| crystal | space group | system | method | remark | result | observed |
|---|---|---|---|---|---|---|
| V3C | #62 | - | hybrid DFT (HSE06) | doubtful: it includes the strain energy of another functional's geometry | formation energy per atom -0.4 eV per atom | - |
| TiPdSi | Pnma | (010) surface, 5.6 Å film | PET-OMAD-S+D3(BJ) (machine-learned potential) | - | specific surface energy 3.2 J/m^2 | - |
| Hf3Ge2 | #127 | (101) face, 4.9 Å thick | DFT-PBEsol | - | computed band-gap energy 0.0 eV | bulk Hf3Ge2 (P4/mbm): band gap = 0 eV (metallic, no gap) |
| Sn4GeTe5 | R-3m | - | DFT-PBEsol | without LO-TO splitting | highest phonon wavenumber at q = 0 (without LO–TO splitting) 146 cm⁻¹ | - |
| LiInSi2O6 clinopyroxene | - | (001) face, 10.1 Å thick | DFT (LDA) | - | EA 4.7 eV | - |
| Ti2TaRh3 | #123 | (110) face, 8.2 Å thick | vdW-DF-C09 | doubtful: it includes the strain energy of another functional's geometry | specific surface energy 2.7 J/m^2 | - |
| HfNb2Mo8 | #12 | - | hybrid DFT (HSE06) | - | computed band-gap energy 0.0 eV | - |
| InGa3AlN5 | #44 | neutral Al vacancy (V_Al), simulation box of 50 atoms | hybrid DFT (HSE06) | doubtful | computed largest energy gap near the Fermi level 0.771 eV | - |
| ordered Si0.5Ge0.5 | #8 | - | DFT (LDA) | - | computed largest energy gap near the Fermi level 0.391 eV; computed electronic gap between occupied and empty levels 0.391 eV | Si0.5Ge0.5 (alloy, amorphous): optical gap = 1.43 eV (film, hydrogenated a-Si,Ge:H, about 50 at.% Ge, magnetron sputtered, Tauc plot) |
| Mg2LaPd | #63 | Pb incorporated on the Mg sublattice (Pb_Mg), 1 out of 12 | r2SCAN+rVV10 | - | electronic DOS in a window of about ±0.4 eV centered on the Fermi energy 0.513 states/eV per atom | - |
| InGa3P2Sb2 | #115 | Si incorporated on the Ga sublattice (Si_Ga) (next to 4 Sb), 1 out of 12 | r2SCAN+SOC | doubtful | substitution energy 1.4 eV | - |
| Sr4PbO5 | I4 | neutral O vacancy (5-fold site), 40-atom cell | hybrid DFT (HSE06) | - | maximum atomic displacement in the host lattice 0.272 Å | - |
| HfNb2C3 | #164 | (10-10) face, 8.3 Å thick | DFT (r2SCAN) | - | electronic DOS in a window of about ±0.2 eV centered on the Fermi energy 0.352 states/eV per atom | - |
| KMgCuS2 | #2 | As incorporated on the S sublattice (As_S), 1 out of 12 | r2SCAN+D3(BJ) | - | M_tot per cell 1 μ_B; maximum local spin moment 0.214 μ_B | - |
| SrPt2B | #153 | C incorporated on the B sublattice (C_B), 1 out of 9 | PET-OMat-S (machine-learned potential) | - | substitution energy 1.6 eV | - |
| cubic perovskite BaZrO3 | - | Gd incorporated on the Ba sublattice (Gd_Ba), 12.5% Gd doping | DFT-PBEsol | - | a 4.165 Å; mean dopant–neighbour distance over the 12 closest atoms 2.877 Å; volume change per atom -1.126 % | - |